Simulation summary

PET-OMat-S (machine-learned potential) predicts that Ba1 Ca1 Pb1 (space group Pnma) (at 2 gigapascals) has a volume of 36.9 Å³ per atom.

DFT-PBEsol predicts that NiSiP2 (space group R3m) has a volume of 16.5 Å³ per atom.

MACE-MPA-0 (machine-learned potential) predicts that B19 TiAu martensite (at 2.5 gigapascals) has a volume of 16.7 Å³ per atom. In experiments on TiAu (Pm-3m) at ambient pressure, the volume is 17.23 Å³/atom (diffraction).

MS-B86bl gives NiSi (space group Pmmn) a volume of 11.4 Å³ per atom. In experiments on NiSi (Pnma), the volume is 12.15 Å³/atom (diffraction).

DFT-r2SCAN gives Al1 Ga1 Mg1 S3 Se1 (space group Cc) a volume of 22.9 Å³ per atom.

DFT-r2SCAN predicts that Ga3 Nb2 Si1 (space group Fddd) has a volume of 15.8 Å³ per atom.

PET-OMat-S (machine-learned potential) predicts that Ag2 Mn3 (space group I4/mmm) has a volume of 14.8 Å³ per atom.

DFT-r2SCAN predicts that Be2Zn5S7 (space group R3m) (+1% biaxial strain in the (0001) plane) has a volume of 18.4 Å³ per atom.

DFT-PBEsol predicts that BaRuPtO6 (space group P-31c) has a volume of 14.8 Å³ per atom.

PET-OMat-S (machine-learned potential) predicts that Bi1 In1 (space group P4/nmm) (-3.6% (100) biaxial strain) has a volume of 30.8 Å³ per atom. As measured, unstrained Bi1 In1 (P4/nmm) has a volume of 29.88 Å³/atom (diffraction).

DFT-r2SCAN gives Al6 As1 P4 Sb1 (space group C222) a volume of 22.2 Å³ per atom.

SOGGA gives Al6 As1 Ga2 N6 P1 (space group Cm) a volume of 12.8 Å³ per atom.

DFT-HSE06 predicts that ordered Sr0.2Ba0.8Se0.8S0.2 (space group Immm) has a volume of 34.7 Å³ per atom.

DFT-PBEsol predicts that Ga2 La1 Pd1 (space group Cmcm) has a volume of 20.7 Å³ per atom.

PET-OMAD-S (machine-learned potential) predicts that S4 Sb3 (space group P63/m) has a volume of 23.7 Å³ per atom.

GFN1-xTB (tight binding) predicts that Si (space group Ia-3) (uniaxial strain ε = +2.4% along [001]) has a volume of 20.5 Å³ per atom. In experiments on unstrained Si (Ia-3), the volume is 18.26 Å³/atom (diffraction).

r2SCAN+D3(BJ) gives C2 N4 O4 Te3 (space group C2/c) a volume of 17.6 Å³ per atom.

DFT-PBEsol gives As3 Cd1 In2 P1 Sn1 (space group Cc) a volume of 27.4 Å³ per atom.

DFT-r2SCAN predicts that Sc2Co3In (space group P63/mmc) has a volume of 15.9 Å³ per atom.

DFT-PBEsol predicts that C1 Mo3 N1 Ru1 (space group Imm2) (uniaxial strain ε = +0.5% along [100]) has a volume of 11.8 Å³ per atom.

DFT-r2SCAN gives La2 Ni3 (space group Cmce) (uniaxial strain ε = +1% along [001]) a volume of 18.9 Å³ per atom. Experiment gives unstrained La2 Ni3 (Cmce) a volume of 19.68 Å³/atom (diffraction).

HSE06+D3 predicts that C1 S2 (space group Cmce) (at 2 gigapascals) has a volume of 22.9 Å³ per atom.

DFT-r2SCAN gives high-temperature hexagonal BaAl2O4 (-1.2% (0001) biaxial strain) a volume of 14.6 Å³ per atom. In experiments on unstrained BaAl2O4 (P6322), the volume is 14.88 Å³/atom (diffraction).

DFT-PBEsol gives Cd1 Hg2 S2 Se1 (space group Cmc21) a volume of 26.4 Å³ per atom.

rev-vdW-DF2 predicts that S2 Te1 Zr1 (space group Pm) has a volume of 23.4 Å³ per atom.

rSCAN gives ordered Cd0.25Zn0.75O (space group P-4m2) (-1.5% (001) biaxial strain) a volume of 12.7 Å³ per atom.

DFT-PBEsol gives La4Ag3Au (space group P4/mmm) a volume of 26.2 Å³ per atom.

DFT (LDA) gives cubic TiS2 (space group Fd-3m) a volume of 17.8 Å³ per atom. In experiments on TiS2 (C2/m), the volume is 39.12 Å³/atom (diffraction).

BEEF-vdW gives Cd1 Pb1 Te2 (space group P4/mmm) a volume of 30.9 Å³ per atom.

PET-OMat-S (machine-learned potential) gives As2 Mg6 Mn1 (space group P-62m) (uniaxial strain ε = -0.75% along [0001]) a volume of 19.6 Å³ per atom.

DFT-HSE06 gives La4Ge2SSe (space group Cmmm) (at 2 GPa) a volume of 27.9 Å³ per atom.

DFT-PBEsol gives Zn3GeO (space group Pm-3m) a volume of 14.3 Å³ per atom.